Computed values

antiperovskite Cr3GaN in Pm-3m was studied in DFT (PBEsol), where its volume per atom equals 10.8 Å³/atom. Within DFT (LDA), cubic K2SiF6 is found to have a volume per atom of 13.1 Å³/atom. Measurements on K2SiF6 (Fm-3m) find a volume of 14.99 Å³/atom (diffraction). Within PBE+D3(BJ), WSSe in No. 187 is found to have a volume per atom of 18.6 Å³/atom. LaCuNCl in No. 160 was studied in DFT (PBE), where its volume per atom equals 23.4 Å³/atom. Within DFT (PBE), CrMn2As3 in No. 6 is found to have a volume per atom of 14.6 Å³/atom. Co2Ni in No. 164 was studied in EAM (force field), where its volume per atom equals 11.1 Å³/atom. NbTi3Si2Ge2 in No. 47 was studied in DFT (r2SCAN), where its volume per atom equals 15.6 Å³/atom. Within SevenNet-0 (machine-learned potential), MnO in R-3m (remark: doubtful) is found to have a volume per atom of 11.4 Å³/atom. Experimentally, MnO (Fm-3m) has a volume of 10.96 Å³/atom (diffraction).